DFT results

Calculations on Sn2GeSi7 (space group Cm) (+2% biaxial strain in the (010) plane, other dimensions held) with GLLB-SC yield a computed E_gap of 0.51 eV.
With MACE-MPA-0 (machine-learned potential), we obtain for Ge (space group P43212) (+1.5% uniaxial strain along [110]) an energy difference ΔE with respect to the unstrained lattice of 1.320 meV atom⁻¹ and a uniaxial stress (tension positive) of 1.300 GPa.
Calculations on BaPbTi2O6 (space group Amm2) with r2SCAN meta-GGA (remark: doubtful) yield a harmonic average of the effective mass of holes over crystal directions of 1.276 m0.
Calculations on Sn2Ge3S5 (space group C2/m) with PET-OMat-S (machine-learned potential) yield a lowest zone-center optical phonon frequency (negative if imaginary) of -95.16 1/cm.
With GGA-PBEsol, we obtain for orthorhombic PdSi4 (space group Ccce) a volumetric mass density of 4.838 g cm⁻³, a mean nearest-neighbor separation of 2.439 Å, an a of 5.594 Å, a b-axis length of 9.623 Å, a c-axis lattice parameter of 5.580 Å and a mean bond length between the Pd site and its 8 nearest neighbours of 2.482 Å.
Calculations on rock-salt CrN (space group Fm-3m) with MACE-MPA-0 (machine-learned potential) (remark: not the ground state) yield an isotropic shear modulus μ (Hill approximation) of 37.49 GPa, a Hill Young's modulus E_H of 103.6 GPa, an elastic constant C11 of 319.8 GPa, an elastic constant C12 of 58.01 GPa, an elastic constant C44 of 10.36 GPa and a polycrystalline Poisson's ratio ν (Hill average) of 0.381. When it is measured, the Young's modulus is 400 GPa (298 K). When CrN (Fm-3m) is measured, the C11 is 540 GPa (film, X-ray diffraction strain analysis of a polycrystalline coating) and the Poisson's ratio is 0.22 (film).
Calculations on orthorhombic LuSi (space group Cmcm) with optB88-vdW (remark: doubtful: it includes the strain energy of another functional's geometry) yield a ΔH_f of -0.76 eV/atom.
With PBE0, we obtain for orthorhombic TiSiO4 (space group Cmmm) (biaxial ε_∥ = +0.5%, (010) plane) a computed minimum direct band gap of 3.421 eV.
Calculations on tetragonal BAl3As4 (space group P-4m2) with GGA-PBE yield a lowest zone-center optical phonon frequency (negative if imaginary) of 76.94 1/cm.
Calculations on orthorhombic VCr2O6 (space group Cmmm) with GGA-PBEsol yield a ΔH_f of -2.17 eV/atom.
Calculations on ScPb2SbO6 (space group Imm2) (-2.4% biaxial strain in the (100) plane, other dimensions held) with AM05 yield a harmonic average of the effective mass of holes over crystal directions of 0.610 m0.
With GGA-PBE, we obtain for Nb5Si3 (space group P63/mcm) (at 2 GPa) an average DOS within approximately ±0.4 eV of the Fermi level of 0.698 states/eV per atom.
With GGA-PBEsol, we obtain for cubic YAlS3 (space group Pm-3m) (external pressure of 2.5 GPa) a computed E_gap of 0.00 eV.
Calculations on KI (space group Fm-3m) (at 6 GPa) with r2SCAN meta-GGA yield a computed E_gap of 4.82 eV. In the lab, KI (Fm-3m) at ambient pressure shows a band gap of 6.3 eV.
Calculations on Ru3IrO8 (space group Cmmm) (-2% biaxial strain in the (010) plane) with GGA-PBE yield an average DOS within approximately ±0.4 eV of the Fermi level of 0.569 states/eV per atom, an energy difference ΔE with respect to the unstrained lattice of 18.77 meV atom⁻¹ and a half-trace of the in-plane stress tensor (compression negative) of -14.20 GPa.
With EAM (force field), we obtain for TiTaCo2 (space group P4/mmm) a volume per atom of 14.0 Å^3/atom.
Calculations on orthorhombic HfZrGe2N4 (space group Pmm2) with GGA-PBEsol yield a volumetric mass density of 7.909 g cm⁻³, a mean nearest-neighbor separation of 2.227 Å, an a of 3.029 Å, a b-axis length of 5.800 Å, a c-axis lattice parameter of 5.629 Å and a mean bond length between the Ge site and its 6 nearest neighbours of 2.453 Å.
Calculations on hexagonal Nb5N6 (space group P63/mcm) (biaxial ε_∥ = +3%, (0001) plane) with MACE-MPA-0 (machine-learned potential) yield an energy difference ΔE with respect to the unstrained lattice of 32.72 meV atom⁻¹ and a half-trace of the in-plane stress tensor (compression negative) of 14.89 GPa.
With CHGNet 0.3.0 (machine-learned potential), we obtain for hexagonal Ti3GeS4O (space group P-6m2) an isotropic shear modulus μ (Hill approximation) of 22.30 GPa, a Hill Young's modulus E_H of 61.00 GPa, an elastic constant C11 of 107.7 GPa, an elastic constant C12 of 90.44 GPa, an elastic constant C13 of 22.80 GPa and an elastic constant C33 of 204.7 GPa.
With rev-vdW-DF2, we obtain for monoclinic WMoSe2Te2 (space group Cm) (under uniaxial strain of +2.4% in the [010] direction) an electron band mass of 0.54 m0.
With GLLB-SC, we obtain for orthorhombic Li5PS4Cl2 (space group Amm2) (biaxial ε_∥ = +0.5%, (001) plane) a harmonic average of the effective mass of holes over crystal directions of 1.702 m0.
Calculations on orthorhombic CoPtPdMn (space group Pmmm) (under uniaxial strain of -1.6% in the [010] direction) with DFT-LDA yield a magnetic moment of 0.00 μB/atom.
With AM05, we obtain for tetragonal Co3Au3PdZn (space group P4mm) (using the Co3Pt3PdZn cell parameters) a magnetic moment of 0.66 μB/atom.
With GGA-PBEsol, we obtain for monoclinic InGa2AlAs4 (space group Pm) a computed E_gap of 0.45 eV.